DFT results

* tetragonal AuGaSe<sub>2</sub> (space group #122): r2SCAN+rVV10 calculated E<sub>gap</sub> 0.0 eV
* Ca3C3Cl2 (space group Cmcm): derived from G₀W₀@HSE06 one-shot GW bandgap correction ΔE<sub>g</sub> on top of HSE06 0.90 eV
* orthorhombic CrVO4 (space group Cmcm), j: 0.2, double counting: following, bands: pbesol, kelvin: 600: PBEsol+DMFT at 600 K with J = 0.2 eV, paramagnetic energy gap from paramagnetic DMFT 1.33 eV, largest screened local moment along one axis from paramagnetic DMFT 2.71 Bohr magnetons, largest DMFT instantaneous on-site magnetic moment (z component) 2.88 Bohr magnetons [experiment: CrVO4 (orthorhombic CrVO4-type (phase III), Cmcm): band gap = 2.62 eV (powder, 300 K, optical absorption)]
* V3Te4Se2 (space group C2/m): r2SCAN+rVV10 atomic volume 24 Å^3/atom